α-Ga4GeO8 (C2/m): theory against experiment

Volume: measured: 10.84 Å³/atom (diffraction) | calculated: r2SCAN+rVV10 10.76 Å³/atom; the RPA on the volume (on r2SCAN's orbitals) 10.82 Å³/atom; HSE06 10.86 Å³/atom; MACE-MPA-0 (machine-learned potential) 11.3 Å³/atom; PBE 11.36 Å³/atom; BLYP 11.87 Å³/atom; PBEsol 10.95 Å³/atom; revPBE+D3 11.35 Å³/atom; LDA 10.72 Å³/atom; r2SCAN 10.85 Å³/atom; PBE+D3(BJ) 11.12 Å³/atom; GFN1-xTB (tight binding) 11.52 Å³/atom; SevenNet-l3i5 (machine-learned potential) 11.33 Å³/atom; SevenNet-l3i5+D3(BJ) (machine-learned potential) 11.11 Å³/atom